DFT results

According to r2SCAN, tetragonal BaNiRuAs2 (I-4m2) has a computed bandgap of 0.0 eV. According to r2SCAN, Sr2SiS4 (P21/m) has a density of 3.19 g/cm3 and an atomization energy per atom of 4.69 eV atom⁻¹. As measured, it has a density of 3.23 g/cm³ (monoclinic, X-ray density). At the r2SCAN+rVV10 level, tetragonal Na2CuTe2 (I4/mmm) shows a net magnetization of 0.0 Bohr magnetons per atom. At the r2SCAN level, orthorhombic CrHfS3 (Pna2_1) shows an average volume per atom of 19 Å^3/atom. According to PBE, tetragonal Li3FeO4(O2) (P-4c2) has an average volume per atom of 12 Å^3/atom. According to r2SCAN, Ce2W9O27 (Pmmm) has a density of 7.64 g/cm3, an atomization energy per atom of 6.62 eV atom⁻¹ and a N(EF) of 0.168 per eV per atom. At the HSE06 level, K3YF6 (P21/c) shows a computed minimum vertical gap between the valence and conduction bands of 8.83 eV. According to r2SCAN+rVV10, Ag2Ba3O4Br (P4/mmm) has a net magnetization of 0.0 Bohr magnetons per atom. At the PBE level, trigonal KNaZrF6 (P312) shows a net magnetization of 0.0 Bohr magnetons per atom. At the a learned potential, on a structure that the potential relaxed and DFT didn't level, Li3InO3 (P1) shows an equilibrium volume V0 from ML force field relaxation only (no DFT relaxation) of 9.68 Å^3/atom, a MLFF formation energy E_form of the MLFF-optimised structure without DFT re-optimisation of -2.048 eV atom⁻¹ and a MLP-predicted formation energy with respect to competing phases for a structure relaxed by the MLP only, without DFT of 9 meV/atom. Experiment gives Li3InO3 (P-3c1) a volume of 9.91 Å³/atom (diffraction). At the r2SCAN+U level, Cu6CrO8 (Fm-3m) shows a ΔEf of -1.0 eV atom⁻¹. At the r2SCAN level, U3ON2 (C2/m) shows a ΔEf of -1.9 eV atom⁻¹. At the r2SCAN level, hexagonal Zr2NbC (P6_3/mmc) shows a highest magnetic moment on any atom of 0.37 μ_B and an abs((N_↑ − N_↓)/(N_↑ + N_↓)) at EF of 0.0 %. At the r2SCAN+rVV10 level, trigonal FeGa2S4 shows a net magnetization of 0.0 Bohr magnetons per atom. At the r2SCAN level, cubic Sr2Pd (Fm-3m) shows an average volume per atom of 35 Å^3/atom. At the r2SCAN level, orthorhombic RuTeSe (Pmn2_1) shows a ΔEf of -0.4 eV atom⁻¹. According to DD-r2SCANH with spin-orbit coupling, monoclinic Sr2Bi2O2Se3 (C2/m) has an excess of the smallest direct bandgap over the fundamental bandgap at the DD-r2SCANH level of 0.03 eV. At the r2SCAN level, AgMgO2 (I4/mcm) shows a highest magnetic moment on any atom of 0.19 μ_B, a saturation magnetic polarisation Js of 0.00 T and an E(lowest non-FM order) − E(FM) of -11 meV per magnetic atom. According to r2SCAN, orthorhombic NaTcO(PO4) (Pna2_1) has a density of 3.59 g/cm3, an E_hull (compound itself excluded from the hull) of 18 meV/atom and an atomization energy per atom of 5.24 eV atom⁻¹. According to r2SCAN, orthorhombic NaLiO (Pnma) has a density of 2.11 g/cm3, an E_hull (compound itself excluded from the hull) of 41 meV/atom and an atomization energy per atom of 3.46 eV atom⁻¹. At the PBE level, triclinic CaLu2SnO6 (P-1) shows a density of 7.07 g/cm3, an E_hull (compound itself excluded from the hull) of 1 meV/atom and an atomization energy per atom of 6.10 eV atom⁻¹. At the r2SCAN+U level, triclinic CaMoF6 (P-1) shows a ΔEf of -3.3 eV atom⁻¹. At the HSE06 level, Sr2PtH5 (Cmmm) shows a computed minimum vertical gap between the valence and conduction bands of 2.09 eV. At the r2SCAN+rVV10 level, tetragonal LiBaSeF (P4/nmm) shows a density of 4.74 g/cm3, an E_hull (compound itself excluded from the hull) of 37 meV/atom and an atomization energy per atom of 4.62 eV atom⁻¹. At the r2SCAN level, trigonal Cs2MgAs2 (P3_121) shows a computed bandgap of 1.2 eV. According to r2SCAN+rVV10, tetragonal KBe2F5 (I4_1) has a net magnetization of 0.0 Bohr magnetons per atom. According to r2SCAN, rock-salt ZrC (Fm-3m) has an average volume per atom of 13 Å^3/atom. When it is measured, the volume is 12.98 Å³/atom (298 K, diffraction). According to r2SCAN+U+rVV10, monoclinic MoReCl7 (P2_1/c) has a highest magnetic moment on any atom of 2.07 μ_B and a saturation magnetic polarisation Js of 0.00 T. According to r2SCAN+rVV10, Y2Th4Ni2Zn (Immm) (remark: the magnetic order is undecided) has a net magnetization of 0.2 Bohr magnetons per atom. At the PBEsol against the same mixture level, monoclinic MgBe4TeSe4 (P2_1) (compare: mixture) shows an E(compound) − E(competing-phase mixture) in PBEsol of 42 meV/atom. According to r2SCAN, La3Mg4Cd4 (R-3m) has a bulk modulus B of 44 GPa. At the G0W0@r2SCAN level, chalcopyrite ZnSnP2 (I-42d) shows a ΔEg (direct minus fundamental, G0W0 from r²SCAN) of 0.00 eV.